DFT results

copper(I) orthovanadate (space group No. 121)
functional: DFT-r2SCAN
a-axis lattice constant: 4.534 angstrom
unit-cell parameter c: 8.932 angstrom
crystal density: 5.528 g/cm³
mean nearest-neighbour (NN) spacing: 1.859 angstrom

TiNbRu4IrAl3 (space group Amm2), -1.5% biaxial strain in the (100) plane
functional: DFT-PBEsol
remark: doubtful
density of states N(E) averaged over approximately EF ± 0.2 eV: 0.397 states/eV per atom

MgNi4S6 (space group No. 148)
functional: PET-OMat-S (machine-learned potential)
volume: 15 A^3/atom

NaAgH2O2 (space group P21212), +1% uniaxial strain along [100]
functional: DFT-PBE
electron band mass: 1.67 m₀

ordered Ge0.25Si0.75O2 (space group No. 12), under biaxial strain of +3% in the (100) plane
functional: DFT-PBE
longest Si–neighbour distance in the first coordination sphere: 1.877 angstrom
εzz (z normal to the (100) plane): -2.546 %

spinel magnesium gallium oxide, under biaxial strain of +4.5% in the (001) plane
functional: GLLB-SC
calculated minimum direct band gap: 5.861 eV

TiMoCoAl (space group F-43m)
functional: RPBE
calculated energy band gap: 0.0 eV

RbGaF4 (space group No. 119)
functional: DFT-PBE
volume: 19 A^3/atom

TiNbGe4 (space group No. 22), under an applied pressure of 5 GPa
functional: DFT (LDA)
density of states N(E) averaged over approximately EF ± 0.2 eV: 0.324 states/eV per atom

Co3Ni5Si3Ge (space group No. 6)
functional: PET-OMat-S (machine-learned potential)
bulk modulus B: 195 GPa

ordered Hf0.5Ti0.5O2 (space group No. 119), (001)-plane biaxial strain: -2.4%, cell clamped out of plane
functional: DFT-PBEsol
wavenumber of the lowest-lying optical phonon at the Brillouin zone centre (negative if imaginary): 77.03 cm⁻¹

GeSi3C3Sn (space group No. 5), under biaxial strain of +4.5% in the (001) plane
functional: DFT-PBEsol
a-axis lattice constant: 11.11 angstrom
unit-cell parameter b: 5.004 angstrom
unit-cell parameter c: 9.371 angstrom
crystal density: 4.410 g/cm³
mean nearest-neighbour (NN) spacing: 2.023 angstrom
minimum first-shell distance around Sn: 2.217 angstrom

InGaP2 (space group P-4m2)
functional: DFT-r2SCAN
heat of formation: -0.4 eV per atom

AgCuAs2S2 (space group Pmn21), -0.5% uniaxial strain along [100]
functional: PBE+D3(BJ)
density of states N(E) averaged over approximately EF ± 0.4 eV: 0.085 states/eV per atom

WVS2Se2 (space group No. 156)
functional: SCAN
density of states N(E) averaged over approximately EF ± 0.2 eV: 0.113 states/eV per atom
degree of spin polarisation around EF: -59.47 %
largest on-site spin moment: 1.001 μ_B

CuMnSb (space group No. 119), under biaxial strain of +0.75% in the (110) plane
functional: MACE-MPA-0 (machine-learned potential)
strain energy per atom: 0.582 meV atom⁻¹
average in-plane normal stress (+ tensile, − compressive): 0.651 GPa

CoNi2Cu3 (space group Cm)
functional: DFT-PBEsol
calculated energy band gap: 0.0 eV

As4Se4BrClI2, sheet
functional: DFT-PBEsol
remark: doubtful: the k-points may have missed a band edge, or a crossing of bands
CBM depth below vacuum: 4.1 eV

Ga2BP3 (space group No. 44), under an applied pressure of 5 GPa
functional: PET-MAD-S 1.6 (machine-learned potential)
volume: 16 A^3/atom

HfZrTi2S8 (space group P3m1), +3% biaxial strain in the (0001) plane
functional: PBE+D3(BJ)
volume: 21 A^3/atom

Ca2TiSnO6 (space group Pmm2)
functional: DFT-PBE
remark: doubtful: it includes the strain energy of another functional's geometry
heat of formation: -2.6 eV per atom

LuGaGe (space group No. 187), lattice parameters set to NdGaGe values
functional: DFT-PBE
density of states N(E) averaged over approximately EF ± 0.2 eV: 0.488 states/eV per atom
avg. Fermi velocity vF: 5.966 10⁵ m/s

K2LiBiCl6 (space group No. 123)
functional: revPBE
remark: doubtful: it includes the strain energy of another functional's geometry
heat of formation: -1.5 eV per atom

alpha-quartz germanium(IV) oxide (space group No. 154)
functional: rSCAN
remark: doubtful: it includes the strain energy of another functional's geometry
heat of formation: -1.7 eV per atom
expt.: formation enthalpy = -132.3 kcal/mol (hexagonal, α-quartz type, 298 K)

GeSiO4 (space group C2), -2% biaxial strain in the (001) plane
functional: DFT-PBEsol
a-axis lattice constant: 4.881 angstrom
unit-cell parameter b: 8.711 angstrom
unit-cell parameter c: 8.501 angstrom
crystal density: 3.028 g/cm³
mean nearest-neighbour (NN) spacing: 1.649 angstrom
minimum first-shell distance around Si: 1.610 angstrom

diantimony tritelluride (space group No. 62)
functional: PET-OMAD-S+D3(BJ) (machine-learned potential)
volume: 29 A^3/atom
expt.: Sb2Te3 (R-3m): volume = 31.24 Å³/atom (diffraction)

cubic CsO4Cl (space group F-43m), +3.6% biaxial strain in the (111) plane, other dimensions held
functional: DFT-PBE
wavenumber of the lowest-lying optical phonon at the Brillouin zone centre (negative if imaginary): -40.87 cm⁻¹

TiO2 (space group P3221)
functional: DFT-PBEsol
remark: doubtful
heat of formation: -3.0 eV per atom
expt.: TiO2 (phase not stated): formation enthalpy = -944.7 kJ/mol (298 K)

LiBiO2 (space group P4mm)
functional: PBE+D3(BJ)
remark: without LO-TO splitting
maximum zone-center phonon frequency (no LO-TO splitting): 476 cm⁻¹

ScN (space group F-43m), on the lattice of GaN
functional: DFT-PBEsol
mean electronic dielectric constant ε∞: 7.306
static refractive index n(0) averaged over directions: 2.703
birefringence (ne − no): 0.000
expt.: ScN (Fm-3m): electronic permittivity = 8.3 (film, spectroscopic ellipsometry); unstrained ScN (Fm-3m): refractive index = 2.46

ordered Cd0.875Hg0.125Se (space group No. 8)
functional: PBEsol+D3
hole effective mass (harmonic mean over directions): 0.153 m₀

ordered MgS0.5Se0.5 (space group No. 156)
functional: PET-OMat-S (machine-learned potential)
elastic constant C44: 15.26 GPa
Voigt-Reuss-Hill Poisson ratio ν_VRH: 0.350
longitudinal wave speed cL in a polycrystal: 5.174 km s⁻¹
S-wave velocity of the polycrystalline material: 2.484 km s⁻¹
θD from the mean sound velocity: 284.6 K